Calculated properties

1. Ca2OsO6 (P42/mnm): r²SCAN magnetic moment 0.0 μB per atom
2. high-temperature Na2Ti3Cl8: r²SCAN+U atomic volume 25 A^3/atom [lab value: volume 24.20 Å³/atom (diffraction)]
3. Pb13Bi10Te15 (Cm): r²SCAN+rVV10 formation enthalpy -0.3 eV/atom
4. Sc2AsS (R-3m): r²SCAN incompressibility 96 GPa
5. K3Sc4Te8 (P63/mmc): r²SCAN+rVV10 density 4.38 g cm⁻³, energy relative to competing phases 31 meV atom⁻¹, cohesive energy Ec 4.04 eV/atom, total density of states (TDOS) at EF 0.17 per eV per atom
6. Th3N4 (trithorium tetranitride) (I-43d): r²SCAN magnetic moment 0.0 μB per atom
7. Mg7TeI12 (R-3): r²SCAN+rVV10 atomic volume 33 A^3/atom
8. Cu4Pd12S7 (I-43m): r²SCAN G 33 GPa, elastic modulus 90 GPa
9. NbGa7Sb8 (F-43m): r²SCAN incompressibility 53 GPa
10. TlHf9TaO21 (P-1): r²SCAN magnetic moment 0.0 μB per atom
11. Gd3SiO5N (Cmc21): r²SCAN atomic volume 14 A^3/atom
12. ZrAu (P4/nmm), (101) surface: LDA γ_surf 2.1 J/m^2
13. hexagonal barium titanium oxide: r²SCAN G 85 GPa, elastic modulus 216 GPa [lab value: BaTiO3 (P4mm): Young's modulus 110 GPa; BaTiO3 (tetragonal, P4mm): shear modulus 67 GPa (polycrystal, 293 K, isotropic average from single-crystal data)]
14. CuFeS2 (I-42d): r²SCANh atomic volume 18 A^3/atom [lab value: volume 18.22 Å³/atom (diffraction)]
15. Na2Ba4C12H7 (P-6m2): r²SCAN+rVV10 atomic volume 14 A^3/atom
16. CdAl3PbAs5 (P1), neutral missing Cd atom: r²SCAN change in total cell magnetization due to one vacancy 0.00 μ_B
17. BaTi8NbGa26AlO5 (I4mm): r²SCAN G 85 GPa, elastic modulus 207 GPa
18. K2InGaSeS3 (C2/c), (10-1) surface: r²SCAN (remark: perhaps lowered by a distortion) γ_surf 0.4 J/m^2
19. Sr3IrO6 (P-31c): r²SCAN G 35 GPa, elastic modulus 94 GPa
20. LiSb4Te4 (P-3m1): r²SCAN+D4 density 6.15 g cm⁻³, energy relative to competing phases 31 meV atom⁻¹, total density of states (TDOS) at EF 0.41 per eV per atom
21. TiFePt2 (I4/mmm): r²SCAN atomic volume 14 A^3/atom
22. ScHf2N3 (P-3m1), (10-12) surface: r²SCAN (remark: on (10−12), O next to Sc, H to N) EFS(H2O dissociation, adjacent fragments, r²SCAN) -0.78 eV
23. SeO2 (selenium(IV) oxide) (Pbcm): r²SCAN+rVV10 atomic volume 14 A^3/atom [lab value: SeO2 (P42/mbc): volume 14.65 Å³/atom (173 K, diffraction)]
24. BaMg5Ge3 (Pnma): HSE calculated bandgap 0.0 eV
25. Ba13Au14As14 (P-3): r²SCAN G 31 GPa, elastic modulus 78 GPa
26. ZrPtAu2 (Pmmn): r²SCAN G 47 GPa, elastic modulus 131 GPa
27. TbMgAlTe4 (Pnma), (100) surface: r²SCAN+rVV10 (remark: perhaps lowered by a distortion) γ_surf 0.6 J/m^2
28. Cu2Ni8Te9 (P4): r²SCAN magnetic moment 0.0 μB per atom
29. CdIn2GeN4 (I-42m): QSGW minimum direct band gap (QSGW) 1.83 eV
30. Fe4GaB4 (P-4m2): r²SCAN calculated bandgap 0.0 eV
31. Sc2NiAl8 (P4/mmm): r²SCAN majority-minus-minority spin polarisation of the current 0.00 %, lowest Drude plasma frequency in any crystal direction 3.03 eV, maximum plasma frequency over all directions 5.52 eV, product of bulk resistivity and electron mean free path 15.9 10⁻¹⁶ Ω m², ρλ figure of merit along the optimum axis 12.6 10⁻¹⁶ Ω m², ρλ figure of merit along the least favorable axis 33.4 10⁻¹⁶ Ω m²
32. Mg2ZnTe3O12 (C2/m): HSE bandgap calculated with spin–orbit coupling (SOC) 3.58 eV, density 5.44 g cm⁻³, energy relative to competing phases 55 meV atom⁻¹